According to HSE, a two-dimensional crystal of AsNbSe4 (on the lattice of AsNbS4) (remark: doubtful: this k-mesh is coarse for a metal) has an E_vac − E_F of 5.1 eV. According to GW (G0W0 from LDA), rhombohedral CsGeCl3 [R3m] (+1.5% uniaxial strain along [1-100]) has a calculated E_g^dir of 3.775 eV. At the MACE-MPA-0 (machine-learned potential) level, HfCrCN [R3m] (at 5 GPa) shows a cell volume per atom of 10 Å^3/atom. According to LDA, Hf5SiN8 [#166] (at 10 GPa) has an electron effective mass of 0.30 m_0. At the GGA-PBE level, WMoCuAl5 intermetallic [#123] (-1.5% biaxial strain in the (110) plane) shows a strain-induced change in total energy of 8.301 meV atom⁻¹ and a ⟨σ_∥⟩ (tension positive) of -6.099 GPa. According to GGA-PBE, manganese sulfide (MnS) [#194] (at 15 GPa) has a lattice constant a of 3.192 angstrom, a cell length c of 5.550 angstrom, a mass per unit volume of 5.899 g/cm³, an average distance from each atom to its closest neighbor of 2.307 angstrom, a shortest S–neighbor distance in the first coordination shell of 2.307 angstrom and a longest S bond length in the first coordination shell of 2.307 angstrom. In the lab, MnS (Fm-3m) at ambient pressure shows a density of 4 g/cm³. At the PET-OMAD-S (machine-learned potential) level, tantalum silicide (TaSi2) [#191] shows a cell volume per atom of 14 Å^3/atom. When TaSi2 (P6422) is measured, the volume is 14.47 Å³/atom (diffraction). At the GGA-PBE level, Zr3Mn3Sn2 [P-6m2] shows a density of states N(E) averaged over approximately E_F ± 0.2 eV of 0.959 states/eV per atom, a spin polarization near the Fermi level of -12.63 % and a maximum site-projected spin moment of 3.202 μ_B.